1. RbScS2 (R-3m): DFT-r2SCAN volume per atom 24.3 A^3/atom [expt.: volume = 23.98 Å³/atom (293 K, diffraction)]
2. YCuTe2 (P3m1): r2SCANh volume per atom 28.3 A^3/atom
3. Eu₂PI (#166): DFT-r2SCAN volume per atom 31.9 A^3/atom [expt.: volume = 32.98 Å³/atom (diffraction)]
4. CuSO₄ (#62): DFT-r2SCAN volume per atom 11.4 A^3/atom [expt.: volume = 11.36 Å³/atom (diffraction)]